First-principles data

formula, symmetry, case, functional, remark, result, experiment
TiSiSe4, "P2, no. 3", -, LDA+U, doubtful: it relaxed to a cell whose proportions differ from the given one's by over 8%, direction-averaged hole mass m_h (harmonic mean) 0.818 m₀, -
HfZrTiN3, P-3m1, P-3m1 order with 33% unlike pairs, PBEsol, -, average DOS within approximately ±0.4 eV of the Fermi level 0.335 states/eV per atom; ΔE vs. P3m1 order 0.733 meV atom⁻¹, -
YSi2TaO8, "I-4m2, no. 119", under uniaxial strain of +2% in the [100] direction, SevenNet-l3i5 (machine-learned potential), -, average volume per atom 11.5 Å³/atom, -
CrB-type strontium monosilicide, -, biaxially strained by -1.2% in the (100) plane, PBE, -, unit cell dimension a 4.849 Å; unit cell dimension b 11.25 Å; c 3.998 Å; crystallographic density D_x 3.523 g/cm^3; avg. NN distance r_NN 2.863 Å; minimum first-shell distance around Sr 3.254 Å, "SrSi (Cmcm): a = 4.83, b = 11.33, c = 4.04 Å (diffraction, on the paper's own axes); unstrained SrSi (Cmcm): density = 3.49 g/cm³ (X-ray)"
vanadium tin selenide (VSnSe4), -, "sheet, +2% uniaxial strain along the shortest lattice vector", PBE, doubtful, spin polarization P close to the Fermi level 59.70 %; maximum local spin moment 0.956 μ_B, -
WO3, Pm-3m, -2% uniaxial strain along [110], r2SCAN, -, direction-averaged hole mass m_h (harmonic mean) 1.644 m₀; ΔE vs. the undeformed cell 4.358 meV atom⁻¹; uniaxial stress (tension positive) -4.851 GPa, -
cadmium chloride (CdCl2), "R-3m, no. 166", biaxially strained by -0.75% in the (0001) plane, rev-vdW-DF2, -, average volume per atom 24.7 Å³/atom, unstrained CdCl2 (R-3m): volume = 24.94 Å³/atom (diffraction)
Ga3P2As, "Cm, no. 8", -, r2SCAN+D3(BJ), doubtful: it includes the strain energy of another functional's geometry, E_f -0.47 eV per atom, -
In4Se3S, P3m1, -0.5% uniaxial strain along [1-100], PBE+D3(BJ), -, direction-averaged hole mass m_h (harmonic mean) 0.144 m₀; ΔE vs. the undeformed cell 0.179 meV atom⁻¹; uniaxial stress (tension positive) -0.286 GPa, -
potassium nitrate phase IV, -, -, PBE, doubtful: it relaxed to a cell whose proportions differ from the given one's by over 8%, average volume per atom 16.5 Å³/atom, "volume = 15.96 Å³/atom (298 K, diffraction)"
InGa4P4Sb, "R3m, no. 160", under uniaxial strain of -1% in the [0001] direction, PET-OMAD-S (machine-learned potential), -, average volume per atom 22.6 Å³/atom, -
gallium arsenide (GaAs), -, biaxially strained by +0.75% in the (110) plane, GFN1-xTB (tight binding), -, ΔE vs. the undeformed cell 0.895 meV atom⁻¹; mean in-plane normal stress in the tension-positive convention 0.809 GPa, -
cobalt nickel carbide (Co3NiC2), "Pm, no. 6", -, PBEsol, -, E_f 0.02 eV per atom, -
gallium aluminum carbide (GaAlC), "F-43m, no. 216", -, MACE-MPA-0 (machine-learned potential), -, average volume per atom 13.3 Å³/atom, -
silver copper chloride (AgCuCl2), "P3m1, no. 156", with the lattice vectors of AgCuBr2, PBEsol, -, lowest zone-center optical phonon frequency (negative if imaginary) -43.31 1/cm, -
Mn-Co compound MnCo, "P-6m2, no. 187", -, PBEsol, -, average volume per atom 10.0 Å³/atom, -